When orthorhombic calcium hafnium nitride CaHf2N3 (space group Pnma, no. 62) is calculated with DFT (r2SCAN), the magnetization M is 0.00 μ_B/atom. We ran DFT (r2SCAN) on FeRh7 (space group P4332) and found that its magnetization M is 0.00 μ_B/atom. We ran DFT (r2SCAN) on hexagonal scandium tungsten silicide ScWSi (space group P-62m, no. 189) (remark: the magnetic order is undecided) and found that its magnetization M is 0.18 μ_B/atom. When triclinic copper vanadium molybdenum oxide Cu8V7MoO32 (space group P1, no. 1) is calculated with r²SCAN+U+rVV10 (remark: the magnetic order is undecided), the magnetization M is 0.02 μ_B/atom. We ran DFT (r2SCAN) on Sc4AsSe3 (space group I4/mmm) and found that its magnetization M is 0.00 μ_B/atom. We ran r²SCAN+rVV10 on tetragonal Sc5GeS4 (space group I4/m, no. 87) and found that its magnetization M is 0.00 μ_B/atom. We ran r²SCANh on cubic PbSi26C27 (space group F-43m, no. 216) and found that its magnetization M is 0.00 μ_B/atom. When Ba12Sr4MnTi15O48 (space group Cm) is calculated with r²SCANh (remark: the magnetic order is undecided), the magnetization M is 0.04 μ_B/atom. We ran DFT (r2SCAN) on tetragonal Ca-Sc-Rh compound CaSc4Rh5 (space group P4/mmm, no. 123) and found that its magnetization M is 0.00 μ_B/atom. When triclinic Ni16Si15CO48 (space group P1, no. 1) is calculated with r²SCAN+U, the magnetization M is 0.00 μ_B/atom. We ran DFT (r2SCAN) on h-TiAl2 and found that its magnetization M is 0.00 μ_B/atom. In experiments on La2Ni7 (P63/mmc), the saturation moment per atom is 0.08556 μB (in a saturating field, 4.2 K, magnetisation extrapolated from high field). When rhombohedral La-Ni compound La2Ni7 (space group R-3m, no. 166) is calculated with DFT (r2SCAN) (remark: the magnetic order is undecided), the magnetization M is 0.15 μ_B/atom. We ran r²SCAN+rVV10 on triclinic mercury cadmium rhenium telluride Hg3Cd8ReTe12 (space group P1, no. 1) and found that its magnetization M is 0.21 μ_B/atom. We ran r²SCAN+rVV10 on TlTb5Te4 (space group I4/m) (remark: 4f moments left out) and found that its magnetization M is 0.00 μ_B/atom. We ran DFT (r2SCAN) on triclinic sodium uranium molybdenum oxide Na6U2Mo4O21 (space group P-1, no. 2) and found that its magnetization M is 0.00 μ_B/atom. We ran r²SCAN+rVV10 on Y2C electride (space group R-3m) and found that its magnetization M is 0.09 μ_B/atom. When monoclinic Sr3Ge2O7 (space group P21/m, no. 11) is calculated with r²SCAN+rVV10, the magnetization M is 0.00 μ_B/atom. We ran DFT-PBEsol on cubic ordered ScGa0.5Al0.5 (space group Fm-3m, no. 225) and found that its magnetization M is 0.00 μ_B/atom. We ran DFT (r2SCAN) on tetragonal magnesium indium nitride Mg4In2N (space group I41/amd, no. 141) and found that its magnetization M is 0.00 μ_B/atom. We ran DFT (r2SCAN) on rhombohedral Pt-Ag-Hg compound Pt9Ag17Hg (space group R3m, no. 160) and found that its magnetization M is 0.00 μ_B/atom. When triclinic gallium niobium selenide Ga15NbSe40 (space group P1, no. 1) is calculated with r²SCAN+rVV10 (remark: the magnetic order is undecided), the magnetization M is 0.04 μ_B/atom. We ran DFT (r2SCAN) on tetragonal Y-Mg-Ga compound Y2MgGa2 (space group P4/mbm, no. 127) and found that its magnetization M is 0.00 μ_B/atom. When Ge7F16 (space group Cc) is calculated with DFT (r2SCAN), the magnetization M is 0.00 μ_B/atom. When Ti2ReRu (space group Fm-3m) is calculated with DFT (r2SCAN), the magnetization M is 0.00 μ_B/atom. When tetragonal tantalum gallium silicide Ta4GaSi (space group P4/mcc, no. 124) is calculated with DFT (r2SCAN), the magnetization M is 0.00 μ_B/atom. When ZnAlAsS (space group Pca21) is calculated with DFT (r2SCAN), the magnetization M is 0.00 μ_B/atom. When monoclinic HgC4N2H4Br2 (space group C2/m, no. 12) is calculated with r²SCAN+D4, the magnetization M is 0.00 μ_B/atom. We ran HSEsol on monoclinic cesium silver copper selenide Cs16AgCu15Se16 (space group C2/m, no. 12) and found that its magnetization M is 0.00 μ_B/atom. We ran DFT (r2SCAN) on monoclinic barium scandium oxide BaSc2O4 (space group C2/c, no. 15) and found that its magnetization M is 0.00 μ_B/atom. When Hf5Ge2Sb2 (space group Cmce) is calculated with DFT (r2SCAN), the magnetization M is 0.00 μ_B/atom. When monoclinic Nd8P4S3 (space group C2/m, no. 12) is calculated with r²SCAN+rVV10 (remark: 4f moments left out), the magnetization M is 0.00 μ_B/atom. We ran hybrid DFT (HSE06) on orthorhombic praseodymium osmium oxide Pr3OsO7 (space group Cmcm, no. 63) (remark: 4f moments left out) and found that its magnetization M is 0.00 μ_B/atom.